First-principles data

C6H4ClNO2 (space group P1), 3 GPa | r2SCAN+D3(BJ) | volume: 9.4 Å³ per atom [experiment: C6H4ClNO2 (P1) at ambient pressure: volume = 11.08 Å³/atom (90 K, diffraction)]
rock-salt ZrO (space group Fm-3m) | MACE-MPA-0 (machine-learned potential) | volume: 12.6 Å³ per atom [experiment: volume = 12.33 Å³/atom (diffraction)]
MgZn5CdSe7 (space group Cm) | PBEsol | volume: 23.6 Å³ per atom
MgMn2Zn4O7 (space group R3m) | MACE-MPA-0 (machine-learned potential) (remark: not the ground state) | volume: 12.9 Å³ per atom
ordered ZnS0.6Se0.4 (space group I-4m2) | Stillinger-Weber (force field) | volume: 21.0 Å³ per atom
chalcopyrite silver aluminum sulfide (space group I-42d), 1.5 GPa | r2SCAN+D3(BJ) | volume: 20.5 Å³ per atom [experiment: AgAlS2 (I-42d) at ambient pressure: volume = 20.80 Å³/atom (diffraction)]
MnAlGe (manganese aluminum germanide) (space group I4mm) | WC | volume: 12.9 Å³ per atom [experiment: MnAlGe (P4/nmm): volume = 15.15 Å³/atom (diffraction)]
BeHg3S4 (space group I-42m), under biaxial strain of -0.5% in the (001) plane | PET-OMAD-S (machine-learned potential) | volume: 21.7 Å³ per atom
Ge3Pb3C2 (space group R3m) | PBEsol | volume: 21.0 Å³ per atom
CdBr2 (cadmium bromide) (space group P3m1) | LDA | volume: 25.8 Å³ per atom
ordered Ba3Mg0.5Zn0.5O4 (space group R32) | PBEsol | volume: 18.2 Å³ per atom
Fe2Sb (space group P4/nmm) | PBEsol | volume: 15.0 Å³ per atom